Computed values

Formula  Symmetry  Case  Method  Remark  B$_{0}$ [GPa]  experimental value
hexagonal CaPd$_{5}$  #191  -  GGA-PBEsol  -  137  -
tetragonal GaBAs$_{2}$  #115  -  GGA-PBEsol  -  96  -
trigonal AuCuSn$_{2}$  #164  -  PET-MAD-S 1.6 (machine-learned potential)  -  83  -
BaSr3Te4  Pm-3m  -  GGA-PBEsol  -  35  -
tetragonal NiAgCu$_{2}$  #123  -  r²SCAN  -  156  -
trigonal CaZn$_{2}$P$_{2}$  #164  -  PET-OMAD-S (machine-learned potential)  -  72  -
zircon-type LuPO4  I41/amd  at 6 GPa  PET-OMAD-S (machine-learned potential)  -  193  LuPO4 (I41/amd) at ambient pressure: bulk modulus = 169.3 GPa (Hill average of elastic constants measured by Brillouin scattering)
cubic MoAl$_{3}$  #221  -  r²SCAN  doubtful: the cell is unstable against strain in DFT  134  -